Simulation summary

According to MACE-MPA-0 (machine-learned potential), LuAlTa2O8 (space group Cmmm) (remark: without LO-TO splitting) has a maximum zone-center phonon frequency (no LO-TO splitting) of 788 1/cm.
At the DFT-PBEsol level, Cu₃AsS₄ (space group P4̄3m, #215) (-2% uniaxial deformation along [110]) (remark: without LO-TO splitting) shows a maximum zone-center phonon frequency (no LO-TO splitting) of 334 1/cm.
According to hybrid DFT (HSE06), the strontium zinc arsenide SrZnAs (space group C2/m, #12) (using the SrZnP cell parameters) (remark: without LO-TO splitting) has a maximum zone-center phonon frequency (no LO-TO splitting) of 209 1/cm.
According to DFT-PBEsol, the gold indium gallium oxide Au₃In₂GaO₆ (space group C2/m, #12) (remark: without LO-TO splitting) has a maximum zone-center phonon frequency (no LO-TO splitting) of 636 1/cm.
According to DFT-PBEsol, the calcium palladium boride CaPd₃B (space group P4mm, #99) ([001]–[110] shear strain: +1.5%) (remark: without LO-TO splitting) has a maximum zone-center phonon frequency (no LO-TO splitting) of 531 1/cm.
According to DFT (r2SCAN), the sodium calcium indium chloride NaCa₂InCl₆ (space group R3, #146) (remark: without LO-TO splitting) has a maximum zone-center phonon frequency (no LO-TO splitting) of 254 1/cm.
At the hybrid DFT (HSE06) level, CsNaCdO2 (space group C2/m) (remark: without LO-TO splitting) shows a maximum zone-center phonon frequency (no LO-TO splitting) of 463 1/cm.
According to DFT-PBEsol, the titanium ruthenium vanadium nitride TiRuV₂N₄ (space group P3m1, #156) (remark: without LO-TO splitting) has a maximum zone-center phonon frequency (no LO-TO splitting) of 670 1/cm.
According to DFT (r2SCAN), MgZnTe2 (space group Pmc21) (-1.2% biaxial strain in the (100) plane) (remark: without LO-TO splitting) has a maximum zone-center phonon frequency (no LO-TO splitting) of 264 1/cm.
Experimentally, WSi2 (I4/mmm) has a highest zone-centre phonon of 450 cm⁻¹ (film, Raman scattering). At the PET-OMAD-S (machine-learned potential) level, hexagonal tungsten disilicide (space group P6₂22, #180) (remark: without LO-TO splitting) shows a maximum zone-center phonon frequency (no LO-TO splitting) of 409 1/cm.
At the SevenNet-l3i5 (machine-learned potential) level, BeZnPbTe3 (space group Cc) (remark: without LO-TO splitting) shows a maximum zone-center phonon frequency (no LO-TO splitting) of 363 1/cm.
At the DFT-PBEsol level, the titanium rhodium arsenide TiRhAs (space group F4̄3m, #216) (remark: without LO-TO splitting) shows a maximum zone-center phonon frequency (no LO-TO splitting) of 257 1/cm.
At the DFT-PBEsol level, Ge₂SiN₄ (space group Imma, #74) (under biaxial strain of -2.25% in the (001) plane) (remark: without LO-TO splitting) shows a maximum zone-center phonon frequency (no LO-TO splitting) of 908 1/cm.
At the SevenNet-l3i5 (machine-learned potential) level, the chromium oxide Cr₂O (space group P3̄m1, #164) (remark: not the ground state; without LO-TO splitting) shows a maximum zone-center phonon frequency (no LO-TO splitting) of 334 1/cm.
Measurements on unstrained SiC (15R, R3m) find a highest zone-centre phonon of 965 cm⁻¹ (Raman). At the hybrid DFT (HSE06) level, 15R-silicon carbide (-0.8% uniaxial deformation along [112̄0]) (remark: without LO-TO splitting) shows a maximum zone-center phonon frequency (no LO-TO splitting) of 963 1/cm.
According to MACE-MPA-0 (machine-learned potential), ordered K₁.₅Na₀.₅Mo₀.₅W₀.₅O₄ (space group P3m1, #156) (+1% [112̄0] uniaxial strain, lateral dimensions fixed) (remark: doubtful: the cells may differ in a second way, such as a distortion that only some of them made, so their differences needn't come from the stated change; without LO-TO splitting) has a maximum zone-center phonon frequency (no LO-TO splitting) of 880 1/cm.